DFT results

Formula, Space group, Case, expt., Theory, Remark, Result
SbBO3, P21/m, -, -, MACE-MPA-0 (machine-learned potential), -, cell volume per atom 14.6 Å³ per atom
LiScNi2O4, No. 123, -, -, DFT (PBEsol), -, electronic density of states near the Fermi level (within about 0.4 eV) 0.440 states/eV per atom
KRbInAgCl6, No. 216, -, -, DFT (PBEsol), doubtful, direction-averaged hole mass m_h (harmonic mean) 0.594 m_e
ThB12 (thorium dodecaboride), No. 225, "(111) biaxial strain, ε = +2.4%", -, DFT (r2SCAN), -, calculated band gap 0.00 eV
Mn3Co2Ni, No. 123, "(001) biaxial strain, ε = +0.8%", -, PET-OMat-S (machine-learned potential), -, cell volume per atom 12.0 Å³ per atom
In2GaAlO6, No. 187, -, -, DFT (LDA), doubtful, direction-averaged hole mass m_h (harmonic mean) 1.827 m_e
NbAs (niobium arsenide), No. 109, -, "bulk modulus = 179.6 GPa (tetragonal, powder, 300 K, high-pressure XRD)", DFT (r2SCAN), -, compression modulus 171 GPa
MgCd2ZnO4, No. 156, -, -, SevenNet-0+D3(BJ) (machine-learned potential), without LO-TO splitting, highest-frequency Γ mode without LO–TO splitting 566 1/cm